DFT results

GeSi2C3 [C2/m, no. 12] was studied in PET-OMAD-S (machine-learned potential), where its volume equals 12 Å³ per atom.
Within MACE-MPA-0 (machine-learned potential), NiCuAl [Cm, no. 8] is found to have a volume of 12 Å³ per atom.
Within DFT (PBE), TiNbCl6 [Fm-3m, no. 225] (pressure: 1 GPa) is found to have a volume of 28 Å³ per atom.
Within GFN1-xTB (tight binding), wurtzite gallium(III) nitride (+1.5% equibiaxial strain in (11-20)) is found to have a volume of 13 Å³ per atom. Experimentally, unstrained GaN (P63mc) has a volume of 11.52 Å³/atom (diffraction).
lithium chloride (LiCl) [I4/mmm, no. 139] was studied in DFT-LDA, where its volume equals 18 Å³ per atom. Experimentally, LiCl (Fm-3m) has a volume of 17.00 Å³/atom (diffraction).
perovskite KMgF3 [Pm-3m] (+1% biaxial strain in the (001) plane) was studied in PET-OMAD-S (machine-learned potential), where its volume equals 13 Å³ per atom. In experiments on unstrained KMgF3 (Pm-3m), the volume is 12.67 Å³/atom (diffraction).
Within r²SCAN+rVV10, La2NiSnO6 [P21/c] (spins ferromagnetic) is found to have a volume of 13 Å³ per atom.
CdZnSe2 [P3m1, no. 156] was studied in PET-MAD-S 1.6 (machine-learned potential), where its volume equals 26 Å³ per atom.
Within CHGNet 0.3.0 (machine-learned potential), delta′-dititanium nitride (pressure: 2.5 GPa) is found to have a volume of 12 Å³ per atom. Experiment gives Ti2N (I41/amd) at ambient pressure a volume of 12.58 Å³/atom (diffraction).
Within MACE-MPA-0+D3(BJ) (machine-learned potential), Hf2SSe3 [P3m1, no. 156] (-2% equibiaxial strain in (0001)) is found to have a volume of 23 Å³ per atom.
Within DFT-LDA, NiAs-type AuSn is found to have a volume of 22 Å³ per atom. As measured, it has a volume of 22.35 Å³/atom (diffraction).
LiCdCoF6 [P-31c, no. 163] (treated as non-magnetic) was studied in DFT (PBE), where its volume equals 12 Å³ per atom.
Within MACE-MPA-0 (machine-learned potential), GeSi3O8 [R3m, no. 160] is found to have a volume of 18 Å³ per atom.
Within PET-OMAD-S (machine-learned potential), KLaHfTiO6 [F-43m] (at 6 GPa) is found to have a volume of 12 Å³ per atom.
Within MACE-MPA-0 (machine-learned potential), NaLiBi2O6 [R3, no. 146] is found to have a volume of 13 Å³ per atom.
Within PET-OMAD-S (machine-learned potential), Si3Ge2Sn [P3m1, no. 156] is found to have a volume of 23 Å³ per atom.
Within Stillinger-Weber (force field), CdZn4S5 [R3m] is found to have a volume of 21 Å³ per atom.
HfCoIrSi2 [Cmme, no. 67] was studied in PET-OMat-S (machine-learned potential), where its volume equals 15 Å³ per atom.
Within PBE+U, AgInMn2O6 [C2/c] is found to have a volume of 13 Å³ per atom.
Within r2SCAN meta-GGA, Mg5ZnS6 [C2/m, no. 12] (+1% [100] uniaxial strain) is found to have a volume of 17 Å³ per atom.
InGa5AsSb5 [Pmm2, no. 25] was studied in DFT (PBEsol), where its volume equals 28 Å³ per atom.
Y3AlN4 [P-43m] was studied in revPBE, where its volume equals 16 Å³ per atom.
Within DFT (PBEsol), WTeReSe9 [P3m1, no. 156] is found to have a volume of 25 Å³ per atom.
Ta2Co [I4/mcm, no. 140] was studied in EAM (force field), where its volume equals 16 Å³ per atom. Experimentally, it has a volume of 15.49 Å³/atom (diffraction).